First-principles data

When a neutral Zr vacancy (17-fold site) in Zr5Sn3N (space group P63/mcm) (36-atom cell, from the pure elements) is calculated with r2SCAN+SOC (remark: doubtful: it includes the strain energy of another functional's geometry), the E_f is 3.24 eV.
When antimony replacing polonium (SbPo) (6-fold site) in RaPo₃ (space group P4/mbm, #127) (1 in 24) is calculated with r2SCAN+D3(BJ) (remark: doubtful: a missing or small moment may come from starting with too little spin, or none), the theoretical largest gap near E_F is 0.699 eV.
We ran DFT-PBEsol on a neutral oxygen monovacancy (VO) (site 2 of 2) in BaMoO₃ (space group R3̄m, #166) (30-atom cell, from the pure elements) (remark: doubtful) and found that its E_f is 4.40 eV.
We ran DD-r2SCANH on sulfur replacing nitrogen (SN) (site 3 of 7) in ScGa₃Al₃N₇ (space group Cm, #8) (1 in 21) and found that its theoretical largest gap near E_F is 2.735 eV, its theoretical gap between the highest occupied and lowest unoccupied levels is 1.504 eV, its net μ_spin per cell is 1 μB and its maximum spin magnetic moment on a single atom is 0.087 μB.
When BaPdZn₂ (112̄0) (space group R3m, #160) (8.8 Å film) is calculated with DFT-PBEsol, the E_surf is 0.82 J/m².
When a neutral silver monovacancy (VAg) in Ca₃PdAg₂ (space group P4/mmm, #123) (24-atom cell) is calculated with DFT (r2SCAN), the average outward displacement of the defect's nearest neighbors is 0.005 Å and the maximum displacement of a host atom from its unrelaxed position is 0.061 Å.
We ran DFT-PBEsol on Sn substituting for Bi in CoBiAsO5 (space group P-1) (1 in 4) and found that its theoretical gap between the highest occupied and lowest unoccupied levels is 0.000 eV.
When zinc replacing gold (ZnAu) in auricupride (AuCu₃) (1 in 8) is calculated with DFT (LDA) (remark: doubtful: it includes the strain energy of another functional's geometry), the substitution energy is -0.08 eV.
When a neutral strontium monovacancy (VSr) in Sr₂OsO₆ (space group P3̄, #147) (27-atom cell, from the pure elements) is calculated with DFT (r2SCAN), the E_f is 7.76 eV.
We ran N12 on a neutral P vacancy (site 2 of 3) in In2PAs (space group Pmm2) (32-atom cell, from the pure elements) (remark: doubtful) and found that its E_f is 2.28 eV.
We ran DFT-PBEsol on magnesium replacing calcium (MgCa) in Ca₂PtAl₃ (space group R3̄m, #166) (6.25% Mg) and found that its DOS near E_F (about ±0.4 eV) is 0.456 states/eV per atom.
We ran DFT-PBEsol on Al substituting for P (site 1 of 5) in BeP2 (space group C2/c) (1 in 16) and found that its substitution energy is 2.22 eV.
We ran hybrid DFT (HSE06) on Sn₄SbP₂ (101̄1) (space group R3̄m, #166) (7.0 Å film) and found that its DOS near E_F (about ±0.2 eV) is 0.245 states/eV per atom.
When platinum replacing tungsten (PtW) in Ba₂WO₅ (space group Pnma, #62) (1 in 4) is calculated with hybrid DFT (HSE06), the theoretical largest gap near E_F is 2.437 eV, the theoretical gap between the highest occupied and lowest unoccupied levels is 0.239 eV, the net μ_spin per cell is 2 μB and the maximum spin magnetic moment on a single atom is 0.666 μB. Measurements on undoped Ba2WO5 (Pnma) find a band gap of 3.9 eV (powder, UV-vis diffuse reflectance).
When Sb substituting for Si in Ag2ZnSiTe4 (space group I-4) (20% Sb) is calculated with hybrid DFT (HSE06), the theoretical largest gap near E_F is 0.512 eV, the net μ_spin per cell is 1 μB and the maximum spin magnetic moment on a single atom is 0.118 μB.
When hafnium replacing yttrium (HfY) in MgYAg₆ (space group C2/m, #12) (1 in 4) is calculated with GAM, the DOS near E_F (about ±0.4 eV) is 0.375 states/eV per atom.